Calculated properties

trirutile V2LiF6
functional: r²SCAN+U+rVV10
formation energy: -3.16 eV/atom

rutile MoO2 (P42/mnm)
functional: r²SCAN+U
largest atomic moment: 1.24 μB
magnetisation: 0.67 T
size of the spin polarisation at Fermi level: 100 %

TiLaRbO4 (P4/nmm)
functional: r2SCAN meta-GGA
density: 5.16 g/cm³
energy above competing phases: 36 meV/atom
cohesive energy: 6.15 eV/atom

beta-CrCsI3
functional: DFT (PBE)
largest atomic moment: 3.59 μB
magnetisation: 0.00 T
lead of parallel spins over the best other order: -17 meV per magnetic atom
measured: ordered moment = 3.16 μB (β, for Cr, 1.2 K, neutron diffraction)

TiBa4SiO8 (F222)
functional: r2SCAN meta-GGA
magnetic moment: 0.00 μB/atom

TcMo2B2 (P4/mbm)
functional: r2SCAN meta-GGA
density: 9.32 g/cm³
cohesive energy: 6.37 eV/atom
states at Fermi level: 0.67 per eV per atom

Ti2Y2O4Se3 (I4/mmm)
functional: HSE06 hybrid DFT
formation energy: -2.67 eV/atom

γ-ZrH (P42/mmc)
functional: r2SCAN meta-GGA
volume: 13.1 Å³/atom
measured: volume = 13.01 Å³/atom (diffraction)

SnGaAu (P4/nmm)
functional: r2SCAN meta-GGA
theoretical band gap: 0.00 eV

Zr5Ge3C (P63/mcm)
functional: r2SCAN meta-GGA
volume: 17.8 Å³/atom

Na3BS3 (C2/c)
functional: DFT (PBE)
bulk modulus: 18 GPa

Mn3SeS2 (P-62m)
functional: r²SCAN+rVV10
largest altermagnetic splitting: 0.95 eV
mean altermagnetic splitting: 0.197 eV
lead of the best altermagnetic order over the best other: 38.1 meV per magnetic atom

Cs2AgNbS4 (Fddd)
functional: HSE06 hybrid DFT
theoretical band gap: 3.18 eV

Cs4Si5 (Cm), no spin
functional: r2SCAN meta-GGA
density: 2.94 g/cm³
cohesive energy: 2.97 eV/atom

SrNiSbH (Pnma)
functional: r2SCAN meta-GGA
formation energy: -0.59 eV/atom

Be5CP2 (I-4m2)
functional: r²SCAN+rVV10
formation energy: -0.18 eV/atom

Lu2AsH3 (P-3m1)
functional: r2SCAN meta-GGA
bulk modulus: 96 GPa

Be2LiPCl2 (P-3m1)
functional: r²SCAN+rVV10
density: 2.25 g/cm³
energy above competing phases: 71 meV/atom
cohesive energy: 3.80 eV/atom

CoNiF6 (R-3)
functional: r²SCAN+U
volume: 10.9 Å³/atom

Li3GdH6 (R-3)
functional: r²SCAN+rVV10
density: 2.83 g/cm³
energy above competing phases: 260 meV/atom
cohesive energy: 2.62 eV/atom

Rb2O2 (P63/mmc)
functional: r2SCAN meta-GGA
bulk modulus: 29 GPa

PtLiCs (P63/mmc)
functional: r2SCAN meta-GGA
formation energy: -0.14 eV/atom

CdMn4Li2P4 (Pmm2)
functional: r2SCAN meta-GGA
formation energy: -0.60 eV/atom

cubic CsGeI3 (Pm-3m)
functional: HSE06 hybrid DFT
theoretical band gap: 0.71 eV
measured: CsGeI3 (phase not stated): band gap = 1.6 eV (298 K, direct, p-type, approximate)

NbRhPd2 (P4/mmm)
functional: r2SCAN meta-GGA
bulk modulus: 235 GPa

L10 PdMn
functional: DFT (PBE)
formation energy: -0.28 eV/atom

HfCu2Tl2O4 (C2/m)
functional: r²SCAN+rVV10
density: 9.17 g/cm³
cohesive energy: 5.09 eV/atom

Mg3Sc (Pm-3m)
functional: DFT (PBEsol)
formation energy: -0.03 eV/atom

NaAgTe (P4/nmm)
functional: PBEsol, quasi-harmonic to first order
mean linear thermal expansion at 300 K by PBEsol: 34.8 10⁻⁶/K
mean Grüneisen parameter at 300 K by PBEsol: 2.05
thermal pressure coefficient at 300 K by PBEsol: 3.33 MPa/K

PaTh3Sb5 (P63/mcm)
functional: r²SCAN+rVV10
magnetic moment: 0.13 μB/atom

PtSrGe2As (I4mm)
functional: r2SCAN meta-GGA
magnetic moment: 0.00 μB/atom

Be12Mn2C7 (R-3)
functional: r2SCAN meta-GGA
density: 3.15 g/cm³
energy above competing phases: 191 meV/atom
cohesive energy: 5.08 eV/atom